In2PAs (space group P-4m2), +3% biaxial strain in the (001) plane / PBE / volume per atom 28.7 Å³ per atom
4H-GaSe, +1% uniaxial deformation along [11-20] / r²SCAN+D3(BJ) / volume per atom 24.6 Å³ per atom [observed: unstrained GaSe (P63mc): volume 24.41 Å³/atom (diffraction)]
Sc2Mo4Al3C3 (space group Cmcm, orthorhombic) / SevenNet-0 (machine-learned potential) / volume per atom 14.4 Å³ per atom
Si2P2O (space group I4/mmm, tetragonal) / PBE / volume per atom 19.4 Å³ per atom
GdLaRu4Si4 (space group Cmmm), +0.5% biaxial strain in the (010) plane / MACE-MPA-0 (machine-learned potential) / volume per atom 17.6 Å³ per atom
rutile ZnF2 / PBEsol / volume per atom 11.6 Å³ per atom [observed: volume 11.55 Å³/atom (diffraction)]
ZnIn6SiN8 (space group P3m1, trigonal) / PBE+D3(BJ) / volume per atom 14.3 Å³ per atom
AlCu (space group P-6m2, hexagonal), +2.4% equibiaxial strain in (0001) / PBEsol+D3(BJ)-ATM / volume per atom 13.2 Å³ per atom [observed: unstrained AlCu (C2/m): volume 14.03 Å³/atom (diffraction)]